DFT-r2SCAN run on SnMnLi₂S₄ (Pc) finished: formation energy = -1.08 eV/atom
DFT-r2SCAN run on Ir3Te8 (R-3) finished: formation energy = -0.29 eV/atom
r²SCAN+rVV10 run on CuIn5Po8 (P-42m) finished: volume = 36.8 Å³/atom
HSEsol run on AgK₂P (Cmcm) finished: volume = 27.5 Å³/atom [experimental value: volume 28.14 Å³/atom (diffraction)]
DFT-PBE run on CrLi₂O₄ (R3) finished: volume = 16.7 Å³/atom [experimental value: CrLi2O4 (R-3): volume 12.68 Å³/atom (diffraction)]
DFT-r2SCAN run on Be₈Ni₂LiB (R3m) finished: volume = 8.1 Å³/atom
r²SCAN+U run on δ-UO₃ finished: density = 6.68 g/cm³, energy above competing phases = 19 meV/atom [experimental value: density 6.67 g/cm³ (δ, X-ray)]
DFT-r2SCAN run on AuTlTe₂ (P2/m) finished: density = 8.10 g/cm³, energy above competing phases = 44 meV/atom, cohesive energy = 2.68 eV/atom, states at Fermi level = 0.19 per eV per atom
DFT-r2SCAN run on ScZn₃CsTe₅ (R3m) finished: magnetic moment = 0.00 μB/atom
DFT-r2SCAN run on WTl₄O₅ (Cc) finished: volume = 23.9 Å³/atom
DFT-HSE06 run on LiCdI3 (P3m1) finished: calculated least direct gap = 3.00 eV
r²SCAN+rVV10 run on 2H-NbSe2 (P63/mmc) (remark: the magnetic order is undecided) finished: largest atomic moment = 0.52 μB, magnetisation = 0.15 T, size of the spin polarisation at Fermi level = 62 %, lead of parallel spins over the best other order = 2 meV per magnetic atom
r²SCAN+rVV10 run on PtCoS₂Br₂ (R-3m) (remark: the magnetic order is undecided) finished: magnetic moment = 0.50 μB/atom
DFT-PBE run on monoclinic AlNa₃F₆ finished: bulk modulus = 48 GPa
r²SCAN linear response run on Tl2NiPdF6 (P4/mmm) finished: magnon bandwidth by linear response = 319 meV, Curie-Weiss temperature by linear response = -607 K, magnon speed by linear response = 66.0 km/s, mean-field Néel temperature by linear response = 823 K
DFT-PBE run on Ir₂YP₂ (I4/mmm) finished: calculated band gap = 0.00 eV